Computed values

MnBaSb2 [I4/mmm] (+2.4% equibiaxial strain in (100), other strain components zero) was studied in LDA, where its net moment equals 0.00 μB per atom. Within PBEsol, VFe [Pm-3m] (-1% biaxial strain in the (001) plane) is found to have a net moment of 0.38 μB per atom. As measured, unstrained VFe (Pm-3m) has a net moment of 0.41 μB/atom (roughly). Within PBEsol, CuCo2Ru [C2/m] (+1.2% axial strain in the [010] direction) (remark: not the ground state) is found to have a net moment of 0.62 μB per atom. Hf5Co9As7 [Amm2] was studied in PBE, where its net moment equals 0.37 μB per atom. Within WC, ZnCo3F8 [P2/m] is found to have a net moment of 0.75 μB per atom. Within r²SCAN+rVV10, FeCoNi [P3m1] (+2% uniaxial strain along [0001]) is found to have a net moment of 1.75 μB per atom. As measured, unstrained Fe0.333Co0.333Ni0.333 (alloy, Fm-3m) has a saturation moment per atom of 1.702 μB (5 K, SQUID magnetometry). CrNi6Al [P4/mmm] was studied in revPBE, where its net moment equals 0.17 μB per atom. Within PBE, FeMo [Cmme] (+1% axial strain in the [100] direction) is found to have a net moment of 1.05 μB per atom. Within LDA, MnZnSeTe [R-3m] (AFM, alternating (10-10) planes) is found to have a net moment of 0.00 μB per atom. MnCuZnAl [P4mm] was studied in PBEsol, where its net moment equals 0.60 μB per atom. Within HSE06, TiCr2S4 [C2/m] (+2% axial strain in the [001] direction) is found to have a net moment of 0.86 μB per atom. Mn2CaPAs [P3m1] (8 GPa) was studied in PBE, where its net moment equals 0.00 μB per atom. Within PBEsol, CoCdO2 [R-3m] is found to have a net moment of 0.76 μB per atom. Sn6Mn6Hf [P6/mmm] (AFM, alternating (0001) planes) was studied in PBE, where its net moment equals 0.00 μB per atom. VHfN2 [P4/mmm] (AFM, alternating (110) planes) was studied in HSE06, where its net moment equals 0.00 μB per atom. cubic RuBaO3 was studied in HSEsol, where its net moment equals 0.43 μB per atom. Measurements on RuBaO3 (Pm-3m) find a saturation moment per atom of 0.16 μB (3C cubic perovskite). Within HSE03, a nanosheet of NiClI (strained +0.5% along both in-plane axes) is found to have a net moment of 0.67 μB per atom. A sheet of CoVS2Br2 (+1.5% biaxial strain in its plane) was studied in RPBE, where its net moment equals 0.35 μB per atom. Ru2SrBaO6 [Fm-3m] (7.5 GPa) was studied in PBE, where its net moment equals 0.33 μB per atom. FeRuCTe [Pmn21] was studied in r2SCAN, where its net moment equals 0.00 μB per atom. Sn4Ru6GdLa [P6/mmm] was studied in PBEsol, where its net moment equals 0.45 μB per atom. LiRu3Si2 [P6/mmm] (on the lattice of YRu3Si2) was studied in PW91, where its net moment equals 0.27 μB per atom. Within PBEsol, FeNi [Fmmm] (-1% axial strain in the [100] direction) is found to have a net moment of 1.56 μB per atom. When unstrained Fe0.5Ni0.5 (alloy, Fm-3m) is measured, the saturation moment per atom is 1.69 μB (experimental value quoted from Swartzendruber et al.). A nanosheet of CrCoS2Cl2 was studied in optB88-vdW, where its net moment equals 0.51 μB per atom. FeHfO3 [R-3] was studied in r2SCAN, where its net moment equals 0.80 μB per atom. Within PBE, FeMn2CSn [P4/mmm] (+3% axial strain in the [100] direction) is found to have a net moment of 0.78 μB per atom. Within r2SCAN, TiYSi [P4/nmm] is found to have a net moment of 0.15 μB per atom. Within LDA, ReAg2Cl6 [R-3] (-2.4% biaxial strain in the (0001) plane) is found to have a net moment of 0.33 μB per atom. OsZrSr2O6 [P4/mmm] was studied in PBE, where its net moment equals 0.04 μB per atom. Within PBE, FeCdTe2 [P-4m2] (biaxially strained by +1% in the (001) plane) is found to have a net moment of 0.00 μB per atom. Cr2MnAs2O10 [Fddd] was studied in PBE+U, where its net moment equals 0.60 μB per atom. Within RPBE, FePO3 [R3m] is found to have a net moment of 0.00 μB per atom.